With r²SCAN, we obtain for hexagonal Ti5Ge3 [P63/mcm, no. 193] a room-temperature resistivity of 57 μΩ·cm. Measurements on it find a resistivity of 163.9 μΩ cm (298 K).

Calculations on B19 MoIr [Pmma, no. 51] with r²SCAN yield a room-temperature resistivity of 11 μΩ·cm.

Calculations on tetragonal Pt5AgSi [P4/mmm, no. 123] with PBEsol + SOC yield a room-temperature resistivity of 17 μΩ·cm.

Calculations on tetragonal LaPt2Zn2 [I4/mmm, no. 139] with r²SCAN yield a room-temperature resistivity of 20 μΩ·cm.

Calculations on orthorhombic PrSn2 [Cmmm, no. 65] with r²SCAN yield a room-temperature resistivity of 30 μΩ·cm.

With r²SCAN, we obtain for rhombohedral Y4Rh9Ge5 [R-3m, no. 166] a room-temperature resistivity of 49 μΩ·cm.

With r²SCAN, we obtain for MnP-type platinum monogermanide a room-temperature resistivity of 22 μΩ·cm.

Calculations on tetragonal BaRh2P2 [I4/mmm, no. 139] with r²SCAN yield a room-temperature resistivity of 36 μΩ·cm.

Calculations on Y3PdPt2In3 [P-62m] with r²SCAN yield a room-temperature resistivity of 40 μΩ·cm.

Calculations on γ-MoNi3 with r²SCAN yield a room-temperature resistivity of 22 μΩ·cm.

With r²SCAN, we obtain for tetragonal LaPdSb2 [P4/nmm, no. 129] a room-temperature resistivity of 96 μΩ·cm.

Calculations on hexagonal MoRu7 [P-6m2, no. 187] with r²SCAN yield a room-temperature resistivity of 13 μΩ·cm.

With GGA-PBEsol, we obtain for orthorhombic Zr2Ni3P3 [Pnma, no. 62] a room-temperature resistivity of 78 μΩ·cm.

With GGA-PBEsol, we obtain for tetragonal SrCr2As2 [I4/mmm, no. 139] a room-temperature resistivity of 44 μΩ·cm. Experimentally, it has a resistivity of 48 μΩ cm (in the basal plane, 300 K, four-probe).

Calculations on hexagonal YPtIn [P-62m, no. 189] with r²SCAN yield a room-temperature resistivity of 44 μΩ·cm.

With GGA-PBEsol, we obtain for orthorhombic MnRhBi3 [Cmmm, no. 65] a room-temperature resistivity of 96 μΩ·cm.